{"compound": "Ni₃CoCa₂", "space_group": "#12", "system": "using the Ca₂CoPt₃ cell parameters", "method": "PBEsol", "B0 [GPa]": 45}
{"compound": "AgAcSeO₆", "space_group": "#149", "method": "MACE-MPA-0 (machine-learned potential)", "remark": "without LO-TO splitting", "top zone-centre optical mode [cm⁻¹]": 592}
{"compound": "PtSSe", "space_group": "#166", "system": "ordered R3̄m structure with 38% unlike-atom pairs", "method": "r2SCAN+D3(BJ)", "ΔEf [eV per atom]": -0.45}
{"compound": "rocksalt indium phosphide", "space_group": "#225", "observed": "InP (F-43m): volume 25.41 Å³/atom (diffraction)", "method": "MACE-MPA-0 (machine-learned potential)", "average volume per atom [Å^3/atom]": 21.1}
{"compound": "TiNi5", "space_group": "Cmmm", "method": "TM", "density of states within about 0.2 eV of the Fermi energy [states/eV per atom]": 1.064}
{"compound": "SnAg₄Eu", "space_group": "#216", "method": "r2SCAN", "ΔEf [eV per atom]": -0.26}
{"compound": "Hf3Te2", "space_group": "I4/mmm", "system": "+0.75% uniaxial strain along [100]", "method": "HSE06+D3(BJ)", "density of states within about 0.2 eV of the Fermi energy [states/eV per atom]": 0.303}
{"compound": "Ba2Mn2Rh2As3P", "space_group": "C2", "system": "at 4.5 GPa", "method": "MACE-MPA-0 (machine-learned potential)", "average volume per atom [Å^3/atom]": 20.2}